Comparing methods with experiment: lattice constant a

Cr3GeN (P-421m)
- measured: 5.375 Å (diffraction)
- calculated, PBE: 5.294 Å

rhombohedral Sb2Te3 (R-3m)
- measured: 4.24 Å (hexagonal)
- measured: 4.25 Å (tetradymite type, hexagonal axes)
- measured: 4.267 Å (Bi2Te3-type rhombohedral, 300 K, hexagonal setting, neutron powder diffraction)
- calculated, vdW-DF-cx: 4.285 Å
- calculated, PBE0: 4.268 Å
- calculated, LDA: 4.245 Å
- calculated, PBE: 4.328 Å
- calculated, r2SCAN0: 4.263 Å
- calculated, HSE06: 4.27 Å
- calculated, PBEsol: 4.269 Å
- calculated, vdW-DF3-opt2: 4.315 Å

CsMnSb (P4/nmm)
- measured: 4.762 Å (powder, 10 K, neutron diffraction)
- calculated, PBEsol: 4.576 Å

Cs2LiCrF6 (P-3m1)
- measured: 6.248 Å (2L elpasolite, Cs2LiGaF6 type)
- calculated, PBEsol: 6.165 Å
- calculated, PBE+U: 6.361 Å

C15 SrRh2
- measured: 7.706 Å (MgCu2 type, melted in iron crucible under helium)
- measured: 7.707 Å (cubic Laves phase C15 (MgCu2 type), 300 K, powder XRD)
- measured: 7.69 Å (MgCu2 type)
- calculated, r²SCAN: 7.691 Å
- calculated, PBEsol: 7.626 Å

LiPF6 (R-3)
- measured: 4.932 Å (single crystal, single-crystal XRD)
- calculated, PBE: 5.066 Å
- calculated, r²SCAN: 4.789 Å
- calculated, PBEsol: 4.915 Å

anti-Ruddlesden-Popper Ca4Sb2O (I4/mmm)
- measured: 4.677 Å (diffraction)
- calculated, PBE: 4.711 Å
- calculated, HSE06: 4.686 Å
- calculated, r²SCAN: 4.697 Å
- calculated, PBEsol: 4.648 Å

Mn5B2Si (I4/mcm)
- measured: 5.61 Å (Cr5B3 type)
- calculated, PBEsol: 5.499 Å
- calculated, r²SCAN: 5.584 Å
- calculated, PBE: 5.558 Å